Calculated properties

* RbZn4P3 (space group R-3m), on the lattice of KZn4P3: DFT-PBEsol bulk modulus B 64 GPa
* Ba3SiN3 (space group R-3): BLYP (remark: doubtful: it includes the strain energy of another functional's geometry) enthalpy of formation -0.7 eV/atom
* Zn2GaMg (space group Pmma): WC calculated band gap 0.0 eV
* V2MnSn5Si (space group C2), +1.2% biaxial strain in the (001) plane: DFT-r2SCAN maximum first-shell bond length around manganese 3.187 angstrom, strain perpendicular to the (001) plane -1.523 %
* K2TlInSb2 (space group Cm): DFT (LDA) bulk modulus B 23 GPa
* C26H12Br4FeO2S12 (space group C2/c), +2% biaxial strain in the (001) plane: rVV10 cell volume per atom 15 A^3/atom; vs experimental value: unstrained C26H12Br4FeO2S12 (C2/c): volume = 15.47 Å³/atom (296 K, diffraction)
* TaPtS4 (space group P2/m), at 2 GPa: optB88-vdW calculated band gap 0.0 eV
* Nb3SeS (space group Cmcm): rev-vdW-DF2 (remark: doubtful) N(E) within ~0.2 eV of EF 0.481 states/eV per atom
* caesium lead fluoride (space group R3c): DFT (LDA) hole effective mass (harmonic mean over directions) 0.632 mₑ
* InMoIr2 (space group P4/mmm): PBEsol+DMFT calculated band gap 0.0 eV
* Sr4Ir4Ga2PbGe (space group I4mm): PET-OMAD-S (machine-learned potential) GH 33.92 GPa, aggregate Young's modulus Y (VRH) 81.76 GPa, elastic modulus C11 133.6 GPa, elastic modulus C12 15.51 GPa, elastic modulus C13 24.23 GPa, elastic modulus C33 53.30 GPa
* V2CoNiSi2 (space group P-4m2): MACE-MPA-0 (machine-learned potential) enthalpy of formation -0.4 eV/atom
* YCd2 (space group Cmcm): MACE-MPA-0 (machine-learned potential) lowest zone-centre optic mode frequency (negative when imaginary) 41.32 1/cm
* C38H40Cl6N6O2S2 (space group P-1): rVV10 cell volume per atom 11 A^3/atom; vs experimental value: volume = 11.05 Å³/atom (173 K, diffraction)
* C6H6I2N2O (space group P-1): rVV10 calculated minimum direct energy gap 1.859 eV
* C12H12N2Te2 (space group P-1), at 2 GPa: DFT-r2SCAN CBM effective mass 0.94 mₑ
* Ru2Ni3Al3Si2 (space group Amm2), +3% biaxial strain in the (001) plane: r²SCAN+rVV10+SOC N(E) within ~0.2 eV of EF 0.332 states/eV per atom, total energy per atom referenced to zero strain 25.17 meV/atom, ⟨σ∥⟩ (tension positive) 10.62 GPa
* ScNi6Zn (space group P-6m2): DFT-PBEsol cell volume per atom 12 A^3/atom
* CoFe5 (space group Amm2), +1.6% uniaxial strain along [100]: DFT-PBEsol (remark: doubtful) cell parameter a 3.927 angstrom, cell parameter along the b axis 2.415 angstrom, unit cell dimension c 12.66 angstrom, ρ 9.351 g/cc, nearest-neighbor distance averaged over all atoms 2.406 angstrom, minimum first-shell distance around Co 2.413 angstrom
* CaTaNbCo3 (space group I4/mmm): DFT-PBEsol enthalpy of formation 0.0 eV/atom
* Hf2TiPd4As4 (space group Pm): PET-OMAD-S (machine-learned potential) GH 53.97 GPa, aggregate Young's modulus Y (VRH) 143.0 GPa, Poisson's ratio (Voigt–Reuss–Hill average) 0.325, longitudinal sound velocity vl (polycrystalline) 4.572 km/s, polycrystalline shear wave velocity 2.328 km/s, elastic Debye temperature θD 301.2 K
* Na4Au2I5Cl (space group C2/m): DFT-r2SCAN calculated band gap 1.4 eV
* CH3SiNO (space group Pnma), at 6 GPa: r²SCAN+D4 cell volume per atom 9 A^3/atom
* Bi2Si3O9 (space group P63/m): DFT-r2SCAN calculated minimum direct energy gap 4.213 eV
* Ba5SrLa2Zn8 (space group I4/mmm): DFT-HSE06 (remark: doubtful) N(E) within ~0.4 eV of EF 0.726 states/eV per atom
* W3ReO12 (space group Cm): DFT (LDA) (remark: doubtful: it includes the strain energy of another functional's geometry) enthalpy of formation -2.4 eV/atom
* Y2SiWO8 (space group I-4): DFT-PBEsol (remark: doubtful) hole effective mass (harmonic mean over directions) 3.593 mₑ
* SrVFeP2 (space group I-4m2): DFT-PBEsol polycrystalline shear wave velocity 2.535 km/s, elastic Debye temperature θD 328.5 K
* BaSr3O3 (space group Imm2), +1% biaxial strain in the (001) plane, other dimensions held: PBEsol+D3(BJ) (remark: doubtful: the gap is so narrow that the bands may be inverted) hole effective mass (harmonic mean over directions) 0.540 mₑ
* GaB3NP3 (space group Pm): GFN1-xTB (tight binding) N(E) within ~0.2 eV of EF 0.073 states/eV per atom
* BaHfPd2Sb2 (space group P-3m1): MACE-MPA-0 (machine-learned potential) bulk modulus B 61 GPa
* TiTa3B4 (space group Pmm2): MACE-MPA-0 (machine-learned potential) enthalpy of formation -0.9 eV/atom